Simulation summary

* KCdBiCl6 in P312: PBEsol CBM effective mass 1.04 m0
* Zn3Si in Cmmm, No. 65, in the unit cell of Cu3Si: WC electronic DOS in a window of about ±0.2 eV centered on the Fermi energy 0.266 states/eV per atom
* AgCd2InSe4 in I-42m: r2SCAN CBM effective mass 0.08 m0
* CdO in R3m, No. 160: BEEF-vdW volume 17.5 Å^3/atom [lab value: CdO (Fm-3m): volume 12.94 Å³/atom (diffraction)]